Experimentally, unstrained AgAlO2 (3-layer polytype, R-3m) has a = 2.887, c = 18.316 Å (powder XRD). According to r²SCAN, alpha-AgAlO₂ (ε_biax = +1.6% in the (0001) plane) has a length of lattice vector a of 2.925 Å, a c-axis length of 18.30 Å, a crystal density of 6.128 g/cm3, a mean nearest-neighbour (NN) spacing of 1.978 Å, a minimum first-shell distance around O of 1.934 Å and a longest O–neighbour distance in the first coordination sphere of 2.108 Å. According to HSE, RbAgS (space group P6₃/mmc) has a length of lattice vector a of 4.398 Å, a c-axis length of 9.845 Å, a crystal density of 4.538 g/cm3 and a mean nearest-neighbour (NN) spacing of 2.872 Å.